Computed values

cubic AlB₃N₄ [P4̄3m, No. 215] by RS-DDH → calculated max. energy gap near E_F 5.408 eV, calculated energy gap between occupied and unoccupied states 5.408 eV
cubic LiTaRuSi [F4̄3m, No. 216] by DFT (PBEsol) → B_0 201 GPa
hexagonal Mg₃YCu₃ [P6₃/m, No. 176] by HISS → calculated band-gap energy 0.00 eV
HfGe₂, slab model of the (100) surface, about 8 Å thick, with Si for the outermost Ge by r2SCAN meta-GGA → DOS within ~0.2 eV of E_F 0.625 states/eV per atom
KNaTaNbO6 [Pmmm] by DFT (PBEsol) → ΔH_f -2.65 eV atom⁻¹
tetragonal Ca₂CoNi₃As₄ [P4̄m2, No. 115] by DFT (PBEsol) → DOS within ~0.4 eV of E_F 0.566 states/eV per atom, electron spin polarization in an energy window around E_F -13.03 %, maximum atom-resolved spin moment 0.976 μB
trigonal Ca₃Cu₂Ni₂As₄ [P3̄m1, No. 164] by PBEsol+DMFT → largest lasting magnetic moment of any d shell in the paramagnetic regime 0.080 μB, max. instantaneous d moment 1.030 μB
tetragonal SrIr₂Si₂(100) slab [P4/nmm, No. 129], 4.1 Å film by SCAN+rVV10 (remark: doubtful: it includes the strain energy of another functional's geometry) → surface energy γ 1.61 J/m2
Mg3SSe2 [Immm], (100) surface, 5.7 Å film by DFT-LDA → EA 4.61 eV
trigonal SnHgS₂ [P3̄m1, No. 164], Ge_Sn, 1 in 9 by MACE-MPA-0+D3(BJ) (machine-learned potential) → substitutional energy 0.45 eV
hexagonal CdO [P6₃/mmc, No. 194] by r2SCAN meta-GGA → cell volume per atom 15.3 Å³/atom; vs observed: CdO (Fm-3m): volume = 12.94 Å³/atom (diffraction)
orthorhombic ScTe₃ [Cmcm, No. 63] by r2SCAN meta-GGA → DOS within ~0.2 eV of E_F 0.219 states/eV per atom
HfTiNiSi2 [Pmc21] by MACE-MPA-0 (machine-learned potential) → cell volume per atom 14.7 Å³/atom
tetragonal NaAg₂Cl₃(100) slab [I4/mmm, No. 139], 3.9 Å film by MS1 → ionization potential 5.95 eV
orthorhombic La₂Zn₄GaAl₃ [C222, No. 21], Hf_La, 1 in 6 by r2SCAN meta-GGA (remark: doubtful) → substitutional energy 2.31 eV
trigonal ZrNbCN [P3m1, No. 156], Hf_Zr (site 3 of 3), 16.7% Hf by TASK → DOS within ~0.4 eV of E_F 0.238 states/eV per atom
orthorhombic SrRh₂B₂ [Fddd, No. 70], Ba_Sr, 1 in 8 by r2SCAN+SOC → DOS within ~0.4 eV of E_F 0.229 states/eV per atom
tetragonal Sc₂PdCu₂(100) slab [P4/mbm, No. 127], 13.7 Å film by HSE06 hybrid DFT → E_vac − E_F 3.05 eV
YScAl2 [P4/mmm] by HSE06 hybrid DFT → DOS within ~0.4 eV of E_F 0.317 states/eV per atom, enthalpy of mixing ΔH_mix from the Pm3̄m end members YAl and ScAl 36.29 meV/atom
tetragonal La₆SnBi [P4/mmm, No. 123], Bi_La× (next to 2 Bi, 8 La and 2 Sn), 32-atom cell, from the pure elements by DFT-LDA (remark: doubtful: it includes the strain energy of another functional's geometry) → formation enthalpy -0.79 eV
tetragonal BeSiSb₂(110) slab [I4̄2d, No. 122], 12.3 Å film by HSE06 hybrid DFT (remark: doubtful: it includes the strain energy of another functional's geometry) → surface energy γ 0.83 J/m2
rhombohedral YScO₃ [R3̄, No. 148] by r2SCAN meta-GGA → ΔH_f -3.82 eV atom⁻¹
orthorhombic InB₃P₂As₂ [Amm2, No. 38], V_As×, 72-atom cell, from the pure elements by r2SCAN meta-GGA → formation enthalpy -0.41 eV
tetragonal CuAlSe₂ [P4₂/m, No. 84], Al_Se×, 32-atom cell by MS1 → cell spin magnetic moment 1 μB, maximum atom-resolved spin moment 0.094 μB
tetragonal Lu₂Au₂In(100) slab [P4/mbm, No. 127], 11.6 Å film by r2SCAN+SOC → surface energy γ 1.48 J/m2
trigonal PdAuNiSn₂ [P3m1, No. 156], Bi_Sn (next to 3 Ni and 3 Pd), 1 in 12 by rMS-RPBEl (remark: doubtful: it includes the strain energy of another functional's geometry) → substitutional energy 0.99 eV
orthorhombic TiVO₄(110) slab [C222₁, No. 20], 13.8 Å film by r2SCAN+D3(BJ) → ionization potential 5.38 eV
trigonal W₅AlN₆ [P3m1, No. 156], V_Al×, 48-atom cell, from the pure elements by GAM (remark: doubtful: it includes the strain energy of another functional's geometry) → formation enthalpy 2.61 eV
tetragonal Ti₂ZrCoRh₂ [I4mm, No. 107] by r2SCAN meta-GGA → DOS within ~0.4 eV of E_F 0.680 states/eV per atom, electron spin polarization in an energy window around E_F 17.45 %
2H graphite (C), Co_C (site 1 of 2), 3.57% Co by HSE06 hybrid DFT (remark: doubtful) → cell spin magnetic moment 0.500 μB, maximum atom-resolved spin moment 0.077 μB
tetragonal Cu₃SbTe₄(100) slab [I4̄2m, No. 121], 6.0 Å film by HSE06 hybrid DFT (remark: doubtful) → E_vac − E_F 5.29 eV
W₂S₃Te, vanadium incorporated on the W sublattice (next to 5 S and 1 Te) in a sheet, 1 in 12 by DFT (PBEsol) (remark: doubtful) → ionization potential 5.68 eV